## CsRb$_2$ReO$_4$ (I-4, no. 82)
GW (G0W0 from r2SCAN) results
calculated smallest direct gap: 4.537 eV

## MgAgAlSe3 (Cm), -2% uniaxial strain along [010]
GGA-PBEsol results
calculated smallest direct gap: 0.795 eV

## Mg$_2$Zn$_3$SSe$_4$ (R3m, no. 160), +1.5% isotropic strain within the (10-10) plane
r2SCAN meta-GGA results
calculated smallest direct gap: 2.012 eV

## C6H10O6 (C2), at 4 GPa
GW (G0W0 from HSE06) results
calculated smallest direct gap: 8.100 eV

## GaS (P-3m1, no. 164)
revPBE0 results
calculated smallest direct gap: 3.426 eV
experiment: GaS (P63/mmc): smallest direct gap 2.8 eV (298 K, approximate one-photon absorption edge)

## InB$_3$N$_2$P$_2$, nanosheet
N12-SX results
calculated smallest direct gap: 2.623 eV

## CdAl2O4 (P21/m)
HSEsol results
calculated smallest direct gap: 4.178 eV

## Pb2SeTe (Cm)
LAK results
calculated smallest direct gap: 1.289 eV
experiment: PbSe0.5Te0.5 (alloy, Fm-3m): band gap 0.3 eV (300 K, optical gap)

## In$_2$O$_3$ (Cmc2$_1$, no. 36), -3% isotropic strain within the (001) plane
GW (G0W0 from HSE06) results
calculated smallest direct gap: 3.525 eV
experiment: unstrained In2O3 (cubic bixbyite, Ia-3): band gap 2.7 eV (single crystal, photoemission)

## HgPbS (P3m1, no. 156)
HSE06 hybrid DFT results
calculated smallest direct gap: 1.510 eV

## XeC2O4F2 (C2/m), at 3 GPa
HSE06+D3(BJ) results
calculated smallest direct gap: 4.656 eV

## cubic SnTiO$_3$ (Pm-3m, no. 221), relaxed from Pm-3m
PBE0 results
calculated smallest direct gap: 2.742 eV

## Ti$_2$GeSiO$_8$ (I-4, no. 82)
MS2 results
calculated smallest direct gap: 2.995 eV

## C7H11NO4 (P21), at 2 GPa
vdW-DF3-opt1 results
calculated smallest direct gap: 4.455 eV

## IrTeBr (R3m, no. 160)
DFT-LDA results
calculated smallest direct gap: 1.233 eV

## YSeCl (Pmmn, no. 59)
LDA (VWN) results
calculated smallest direct gap: 2.143 eV